B2NAs [P3m1, no. 156]
functional: LDA
remark: doubtful: it includes the strain energy of another functional's geometry
E_form: 0.20 eV per atom

CoFe [R-3m]
functional: AM05
remark: doubtful: it includes the strain energy of another functional's geometry
E_form: 0.08 eV per atom

Mn6Ni16Si7 [Fm-3m, no. 225]
functional: PBE
E_form: -0.42 eV per atom

Ta4VCr2N7 [C2/m, no. 12]
functional: PBEsol
remark: doubtful
E_form: -0.96 eV per atom

GeSiC2 [P-6m2]
functional: rev-vdW-DF2
E_form: 0.56 eV per atom

ordered Ba0.5Ca0.5F2 [R-3m, no. 166]
functional: r2SCAN
E_form: -4.15 eV per atom

InAu2Sb3 [P3m1, no. 156]
functional: LDA
remark: doubtful: it includes the strain energy of another functional's geometry
E_form: 0.15 eV per atom

rock-salt HfN [Fm-3m]
functional: PBEsol
E_form: -1.95 eV per atom
experimental value: formation enthalpy = -88.24 kcal/mol (cubic)

Co2GeSi [P21]
functional: MACE-MPA-0+D3(BJ) (machine-learned potential)
E_form: -0.51 eV per atom

ordered Zr0.5Ti0.5O2 [P2_12_12, no. 18]
functional: PBEsol
remark: doubtful: it includes the strain energy of another functional's geometry
E_form: -3.27 eV per atom
experimental value: ZrTiO4 (alloy, Pbcn): formation enthalpy = -2024 kJ/mol (298 K, oxide-melt solution calorimetry)

ordered Sc0.4Ga0.4Al0.2N [I4mm, no. 107]
functional: PBE
E_form: -0.95 eV per atom

ZrSiC2 [P3m1]
functional: PBEsol
E_form: -0.04 eV per atom